compound	space group	case	method	remark	result	lab value
cubic strontium fluoride	-	under biaxial strain of +0.5% in the (110) plane	r2SCAN	-	E(ε) − E(0) 0.327 meV/atom; direction-averaged in-plane stress σ_ip (positive for tension) 0.635 GPa	-
InNbO4	Cmmm	-	PBE	-	mean atomic volume 12.7 Å^3/atom	InNbO4 (P2/c): volume 11.96 Å³/atom (diffraction)
GdH3O3	P63/m	+1% biaxial strain in the (0001) plane	MACE-MPA-0 (machine-learned potential)	-	E(ε) − E(0) 0.463 meV/atom; direction-averaged in-plane stress σ_ip (positive for tension) 0.841 GPa	-
hafnium titanium oxide (HfTi3O8)	#21	under uniaxial strain of +2.4% in the [010] direction, other dimensions fixed	GFN1-xTB (tight binding)	-	calculated minimum direct energy gap 1.631 eV	-
γ-Cu3Sn	-	-	PBEsol	-	formation energy from the elements 0.03 eV atom⁻¹	Cu3Sn (ε): formation enthalpy -33 kJ/mol, or -0.085 eV/atom (298 K)
indium gallium selenide (In3GaSe4)	-	two-dimensional structure, +1.2% in-plane uniaxial strain perpendicular to the shortest lattice vector	PBE	-	lateral strain ε_lat (in-plane) -0.304 %	-
magnesium cobalt vanadium oxide (Mg2CoVO6)	#11	-	PBE+U	-	net magnetic moment μ 0.00 μB/atom	-
hafnium tin oxide (Hf3SnO8)	#38	-	LDA+U	-	calculated minimum direct energy gap 2.920 eV	-
scandium indium nitride (Sc4In3N7)	#12	uniaxially strained by -2% along [010]	SevenNet-l3i5 (machine-learned potential)	-	E(ε) − E(0) 4.124 meV/atom; uniaxial normal stress (compression negative) -5.555 GPa	-
delafossite LaCuO2	R-3m	-	PBE+D3	-	mean atomic volume 18.3 Å^3/atom	volume 18.10 Å³/atom (diffraction)
CoPdNi2Si8	Cm	+1.6% biaxial strain in the (001) plane, other dimensions held	rev-vdW-DF2	-	electronic DOS in a window of about ±0.4 eV centered on the Fermi energy 0.236 states/eV per atom	-
L10 iron palladium	-	-	WC	-	electronic DOS in a window of about ±0.2 eV centered on the Fermi energy 0.630 states/eV per atom; average band velocity magnitude at E_F 4.841 10⁵ m/s; spin polarisation near the Fermi level -56.14 %; largest on-site spin moment 2.884 μB	ordered moment 3.01 μB (for Fe, extrapolated from room temperature to 0 K, by neutron diffraction)
ReSSe	#187	-	PBE+D3(BJ)	without LO-TO splitting	highest-frequency Γ mode without LO–TO splitting 343 1/cm	-
yttrium orthoaluminate	#167	-	PBEsol	-	calculated band gap 5.04 eV	-
gadolinium niobate	#65	-	MACE-MPA-0 (machine-learned potential)	-	mean atomic volume 14.1 Å^3/atom	-
cobalt trifluoride	#167	-	PBE	doubtful	net magnetic moment μ 0.53 μB/atom	-
lithium tantalum niobium oxide (Li2TaNbO6)	#5	uniaxially strained by +0.5% along [010]	SevenNet-l3i5+D3(BJ) (machine-learned potential)	-	mean atomic volume 11.9 Å^3/atom	-
copper antimony disulfide	#160	-	PET-OMat-S (machine-learned potential)	-	lowest zone-center optical phonon frequency (negative if imaginary) 26.70 1/cm	-
CuGaO2	P4/mmm	-	MACE-MPA-0 (machine-learned potential)	-	lowest zone-center optical phonon frequency (negative if imaginary) -213.3 1/cm	-
VHfCN	#123	+2% equibiaxial strain in (001), other strain components zero	PBE	-	electronic DOS in a window of about ±0.2 eV centered on the Fermi energy 0.742 states/eV per atom; direction-averaged in-plane stress σ_ip (positive for tension) 10.45 GPa	-
W3MoS2Se6	#6	uniaxially strained by +4.5% along [010]	MACE-MPA-0+D3(BJ) (machine-learned potential)	-	E(ε) − E(0) 22.38 meV/atom; uniaxial normal stress (compression negative) 7.455 GPa	-
intermetallic LaReZn2	#123	-	PBE	-	average band velocity magnitude at E_F 3.172 10⁵ m/s	-
double perovskite BYNO	-	uniaxially strained by -0.75% along [111]	PET-OMat-S+D3(BJ) (machine-learned potential)	-	E(ε) − E(0) 0.458 meV/atom; uniaxial normal stress (compression negative) -1.307 GPa	-
intermetallic IrCo2Pt	#12	+2% equibiaxial strain in (001), other strain components zero	PBE	-	net magnetic moment μ 1.13 μB/atom	-
Ga7P6As	#44	uniaxially strained by -2% along [100]	PBE	doubtful	electron effective mass 0.19 mₑ	-
In4PSb3	Cm	-	PET-MAD-S 1.6 (machine-learned potential)	without LO-TO splitting	highest-frequency Γ mode without LO–TO splitting 293 1/cm	-
Al3As2Sb	#44	uniaxially strained by +2% along [010]	PBEsol	-	lowest zone-center optical phonon frequency (negative if imaginary) 72.27 1/cm	-
chromium iron silicide (Cr3FeSi4)	#146	under biaxial strain of +3.6% in the (0001) plane	PBE	-	calculated band gap 0.00 eV	-
Na4PNF2	#156	P = 3 GPa	PBE	-	electronic DOS in a window of about ±0.2 eV centered on the Fermi energy 0.174 states/eV per atom	-
titanium tantalum niobium silicide (TiTaNbSi3)	#107	-	PBEsol	-	electronic DOS in a window of about ±0.2 eV centered on the Fermi energy 0.632 states/eV per atom; ħω_p (directional average) 4.752 eV; Drude plasma frequency for light polarized in the basal plane 4.747 eV; intraband plasma energy for polarisation parallel to the c axis 4.762 eV; product of resistivity and electron mean free path, averaged over directions 10.38 10⁻¹⁶ Ω m²; ρ_0λ within the basal plane 10.25 10⁻¹⁶ Ω m²	-
indium antimonide-I	-	+2% equibiaxial strain in (111), other strain components zero	HSE06	doubtful: the gap is so narrow that the bands may be crossed or inverted	calculated minimum direct energy gap 0.063 eV	unstrained InSb (F-43m): band gap 0.16 eV
zirconium titanium sulfide (Zr3TiS8)	#25	-	LDA	-	mean atomic volume 18.9 Å^3/atom	-